Crystal, Symmetry, System, measured, Functional, Cell volume per atom [Å^3/atom]
SnSiO4, "Pc, no. 7", +2% uniaxial strain along [010], -, DFT (PBEsol), 18
B2 ZrRu, Pm-3m, -, volume 17.16 Å³/atom (diffraction), CHGNet 0.3.0 (machine-learned potential), 18
Al2NP, "R3m, no. 160", +1.2% biaxial strain in the (0001) plane, -, TPSS, 15
CaF2-type platinum dialuminide, -, -, volume 17.20 Å³/atom (diffraction), PET-OMat-S (machine-learned potential), 18
FeCoNi, "I4mm, no. 107", at 4 GPa, -, DFT (PBE), 11
LaLuAl2O6, "P-3m1, no. 164", +1.5% biaxial strain in the (11-20) plane, -, MACE-MPA-0 (machine-learned potential), 13
zinc silicate-II, -, -, Zn2SiO4 (R-3): volume 12.46 Å³/atom (diffraction), PET-OMat-S (machine-learned potential), 12
B1 niobium monocarbide, -, -, volume 11.16 Å³/atom (diffraction), DFT (PBE), 11
GeSi2C3, "Imm2, no. 44", -, -, PET-OMAD-S (machine-learned potential), 11
Hg2SSe, "P3m1, no. 156", -, -, PET-MAD-S 1.6 (machine-learned potential), 28
chalcopyrite copper aluminum diselenide, "I-42d, no. 122", -, volume 21.54 Å³/atom (diffraction), DFT-LDA, 21
ZrSnO4, "Cmmm, no. 65", -, -, DFT (PBE), 13
niobium disulfide, "P63/mmc, no. 194", -, -, DFT-LDA, 18
Pb2HfTiO6, "Amm2, no. 38", -, -, DFT (PBEsol), 13
SiGe, "R-3m, no. 166", +0.5% biaxial strain in the (0001) plane, -, PET-MAD-S 1.6 (machine-learned potential), 22
Sn2Si5C2Ge5, R3m, -1% uniaxial strain along [0001], -, DFT (PBE), 20